Calculated properties

Formula; Space group; System; Theory; Remark; Result; experimental value
CaSnMoO6; P312; -; MACE-MPA-0 (machine-learned potential); without LO-TO splitting; ω_max(Γ) 720 1/cm; -
Ti2SnPb3O9; P4mm, No. 99; (001) biaxial strain, ε = -1.5%; PBEsol; -; "a-axis length 3.884 angstrom; c 13.07 angstrom; theoretical density 8.255 g/cm3; average distance from each atom to its closest neighbor 2.032 angstrom; shortest bond length from O to its first coordination sphere 1.767 angstrom; largest O–ligand distance in the first coordination shell 2.441 angstrom"; -
AlAgSeS; I212121, No. 24; -; LDA; -; computed minimum direct band gap 1.364 eV; -
CaBe2Ge2-type Pt2SrAs2; -; -; MS2; doubtful; density of states N(E) averaged over approximately E_F ± 0.2 eV 0.608 states/eV per atom; -
defect chalcopyrite mercury thiogallate; I-4, No. 82; uniaxial [001] strain of -1%; CHGNet 0.3.0 (machine-learned potential); -; "strain energy E_s 0.101 meV/atom; uniaxial stress (+ tensile, − compressive) -0.157 GPa"; -
BaCo9As3P2; P63/mmc; -; PBE; -; maximum local spin moment 0.000 Bohr magnetons; -
MnNbP; Pnma, No. 62; -; PBE; -; "density of states N(E) averaged over approximately E_F ± 0.4 eV 0.812 states/eV per atom; spin polarisation near the Fermi level -40.47 %; maximum local spin moment 1.154 Bohr magnetons"; ordered moment = 1.2 μB (for Mn)
WZnO3; C2/m, No. 12; -; PBE; -; E_f -1.61 eV/atom; -
NbWMoSi6; I4mm; -; PBE; -; "a-axis length 3.239 angstrom; c 24.02 angstrom; theoretical density 7.133 g/cm3; average distance from each atom to its closest neighbor 2.634 angstrom"; -
Mo3W4Ta; Cmmm, No. 65; uniaxial [010] strain of -1%; EAM (force field); -; cell volume per atom 16.0 Å³ per atom; -
γ-GaSe; R3m; -; rev-vdW-DF2; without LO-TO splitting; ω_max(Γ) 297 1/cm; highest zone-centre phonon = 307.4 cm⁻¹ (γ, single crystal, 298 K, A1 mode, Raman scattering)
CdLaYO4; I4mm; -; SevenNet-0 (machine-learned potential); without LO-TO splitting; ω_max(Γ) 649 1/cm; -
ordered Ta0.5Nb0.5Al5; P312, No. 149; (0001) biaxial strain, ε = +1.5%; PET-OMAD-S (machine-learned potential); -; cell volume per atom 16.2 Å³ per atom; -
Pb3HfZr2O9; Cmmm; -; MACE-MPA-0 (machine-learned potential); -; cell volume per atom 14.8 Å³ per atom; -
GeSc2Se2Te2; I-4m2, No. 119; uniaxial [100] strain of +0.75%; r2SCAN; -; "c 11.57 angstrom; theoretical density 5.105 g/cm3; average distance from each atom to its closest neighbor 2.796 angstrom; shortest bond length from Se to its first coordination sphere 2.740 angstrom; largest Se–ligand distance in the first coordination shell 2.861 angstrom; average lateral strain -0.096 %"; -
ordered Na0.5Li0.5LaHf2O6; P1, No. 1; -; MACE-MPA-0 (machine-learned potential); without LO-TO splitting; ω_max(Γ) 765 1/cm; -
PbZn2Te3; P3m1, No. 156; -; rev-vdW-DF2; -; "theoretical density 5.878 g/cm3; average distance from each atom to its closest neighbor 2.737 angstrom; a-axis length 4.388 angstrom; c 12.21 angstrom; ⟨d_NN⟩ (Pb site, 4-fold coordination) 3.147 angstrom"; -
ordered Ta0.5Nb0.5C; Ama2, No. 40; -; PBE; -; "theoretical density 10.66 g/cm3; average distance from each atom to its closest neighbor 2.270 angstrom; a-axis length 5.747 angstrom; unit cell dimension b 6.106 angstrom; c 10.57 angstrom"; -
Na4TeO5; P-1; -3.6% biaxial strain in the (100) plane, other dimensions held; PBE; -; computed band gap 2.21 eV; -
wurtzite aluminum nitride; -; P = 3 GPa; PBE+D3(BJ); -; computed minimum direct band gap 4.117 eV; AlN (wurtzite, P63mc) at ambient pressure: band gap = 6.02 eV (298 K)
CoRh; P-6m2, No. 187; -; MACE-MPA-0 (machine-learned potential); -; "G_VRH 116.7 GPa; Young's modulus (Voigt–Reuss–Hill average) 298.7 GPa; elastic tensor component C11 406.7 GPa; elastic tensor component C12 157.3 GPa; elastic tensor component C13 125.9 GPa; elastic tensor component C33 406.1 GPa"; -
ordered MgSn0.5Si0.5N2; I-4, No. 82; (001) biaxial strain, ε = -1%; vdW-DF-cx; -; electron band mass 0.26 m_0; -
IrCu5MoW; Amm2, No. 38; -; WC; doubtful: it includes the strain energy of another functional's geometry; E_f 0.23 eV/atom; -
CrHfN2; P4/mmm, No. 123; -; PBE; -; "density of states N(E) averaged over approximately E_F ± 0.2 eV 0.353 states/eV per atom; average v_F 5.677 10⁵ m/s; spin polarisation near the Fermi level 26.98 %; maximum local spin moment 2.498 Bohr magnetons"; -